We ran DFT-r2SCAN on substitutional Au on the Ag site (AuAg) in AgCu5Zn4 in P4/mmm, no. 123 (1 in every 4 substituted) (remark: doubtful: the k-mesh, or the interpolation on it, may be too coarse) and found that its lattice parameter along the a axis is 2.859 Å and its average distance from the dopant site to its 14 nearest neighbors is 2.828 Å. When ordered CuIn0.5Ga0.5Se2 in I-42m, no. 121 is calculated with GAM, the calculated gap between the highest occupied and lowest unoccupied levels is 0.000 eV. When BaPdIn in P-62m, no. 189 is calculated with SevenNet-0 (machine-learned potential) (remark: without LO-TO splitting), the highest optical phonon frequency at Γ is 108 cm^-1. We ran optB86b-vdW on a 2D sheet of PtPdSe4 in C2/m, no. 12 (1L nanosheet) and found that its E_vac − E_CBM is 5.0 eV. When a neutral Li vacancy in K3LiIrO4 in C2/c (36-atom cell, from the pure elements) is calculated with r2SCAN+D3(BJ)-ATM, the formation energy is 3.4 eV. When a RbO8(100) slab in C2/m, no. 12 (film thickness 10.5 Å) is calculated with DFT-r2SCAN, the electron work function is 5.1 eV. When InSbS2Se in P21/m is calculated with HSE06+D3, the V/N is 27 Å³/atom. When Nb4Co3RuAl2 in C2, no. 5 is calculated with PET-OMat-S (machine-learned potential), the θ_D from the mean sound velocity is 354.3 K. When the (110) surface of BeTlCl3 in C2/m (6.8 Å film) is calculated with r2SCAN+rVV10, the E_vac − E_CBM is 2.0 eV. We ran optPBE-vdW on the (100) surface of CaRhCoP2 in I-4m2 (7.8 Å film) and found that its magnetic moment is 0.0 μB per atom. When a Mg4Pd3Au(11-20) slab in R-3m, no. 166 (film thickness 11.2 Å) is calculated with DFT-HSE06, the density of states within about 0.2 eV of the Fermi energy is 0.307 states/eV per atom. We ran DD-PBE0 on Ga2S2Te in I41md, no. 109 and found that its calculated E_g is 3.1 eV. We ran DFT-PBEsol on the (100) surface of Tl2MnSiSe4 in I-42m (4.0 Å film) (remark: not the ground state) and found that its surface energy σ is 0.2 J m⁻². When Ti4Ir3 in P63/m, no. 176 is calculated with DFT-r2SCAN, the V/N is 16 Å³/atom. When KTlCu2Cl4 in I222 is calculated with DFT-r2SCAN, the ΔE_f is -1.1 eV atom⁻¹. We ran PET-OMat-S (machine-learned potential) on Zr2Rh2In in P4/mbm, no. 127 and found that its ΔE_f is -0.7 eV atom⁻¹. We ran r2SCAN+rVV10 on a neutral S vacancy (VS) (site 3 of 3) in ordered W0.75Mo0.25S1.5Se0.5 in P-6m2, no. 187 (periodic cell with 36 atoms) and found that its mean outward displacement of first-shell atoms from the defect site is 0.003 Å and its largest atomic shift in the host crystal is 0.090 Å. When a neutral interstitial B atom (B_{i}) in BaAgZn2 in R-3m, no. 166 (periodic cell with 32 atoms) is calculated with DFT (LDA), the density of states within about 0.4 eV of the Fermi energy is 0.591 states/eV per atom. We ran DFT-PBEsol on Cr15Sb in I41/amd, no. 141 (far configuration) and found that its density of states within about 0.4 eV of the Fermi energy is 0.930 states/eV per atom. We ran DFT (LDA) on VCrPt6 in P4/mmm, no. 123 and found that its magnetic moment is 0.5 μB per atom. We ran DFT-r2SCAN on a neutral O vacancy (VO) (site 2 of 4) in ordered Hf0.5Ti0.5GeO4 in Imm2, no. 44 (periodic cell with 24 atoms) and found that its mean outward displacement of first-shell atoms from the defect site is 0.032 Å and its largest atomic shift in the host crystal is 0.532 Å. We ran SCAN+rVV10 on a neutral Au interstitial in Sr2PtAuN in P4/mmm (30-atom cell) and found that its density of states within about 0.4 eV of the Fermi energy is 0.404 states/eV per atom. When substitutional Sb on the P site (SbP) in GdNiP in P63/mmc, no. 194 (1 in every 12 substituted) is calculated with DFT-r2SCAN, the density of states within about 0.4 eV of the Fermi energy is 0.375 states/eV per atom, the spin polarization near E_F is 29.40 %, the total spin magnetic moment of the cell is 86.64 μ_B and the maximum atom-resolved spin moment is 6.860 μ_B. We ran HISS on a thin film exposing the (100) face of AgZnVO4 (roughly 8 Å in thickness, outermost O sites occupied by Se) and found that its E_vac − E_CBM is 3.7 eV. When substitutional Mn on the Cu site (MnCu) (site 1 of 4) in Ag3Cu7 in R-3m, no. 166 (with 4.76% manganese) is calculated with r2SCAN+rVV10, the density of states within about 0.4 eV of the Fermi energy is 0.295 states/eV per atom, the spin polarization near E_F is -4.48 %, the total spin magnetic moment of the cell is 4.302 μ_B and the maximum atom-resolved spin moment is 4.080 μ_B. When Cu2Sb-type MnAlGe is calculated with DFT (LDA), the density of states within about 0.4 eV of the Fermi energy is 0.463 states/eV per atom, the spin polarization near E_F is 3.62 % and the maximum atom-resolved spin moment is 2.418 μ_B. Experimentally, MnAlGe (P4/nmm) has an ordered moment of 1.4 μB (powder, for Mn, neutron diffraction). We ran TM on B2 IrAl and found that its density of states within about 0.4 eV of the Fermi energy is 0.348 states/eV per atom. We ran AM05 on Ti6CuZn in P4/mmm and found that its density of states within about 0.4 eV of the Fermi energy is 1.394 states/eV per atom. We ran DFT-r2SCAN on BaCaSrFeO6 in I-4, no. 82 and found that its magnetic moment is 0.4 μB per atom. When a neutral Se-on-S antisite (site 3 of 4) in Pb7S4Se3 in P1 (28-atom cell) is calculated with DFT-r2SCAN, the calculated widest gap in the density of states around E_F is 0.402 eV and the calculated gap between the highest occupied and lowest unoccupied levels is 0.402 eV. We ran DFT (LDA) on a Zr2Te(100) slab in C2/m, no. 12 (film thickness 15.2 Å) (remark: doubtful: it includes the strain energy of another functional's geometry) and found that its surface energy σ is 0.9 J m⁻². We ran DFT-HSE06 on Ba3RhC3N3 in P63/m, no. 176 and found that its calculated E_g is 1.0 eV.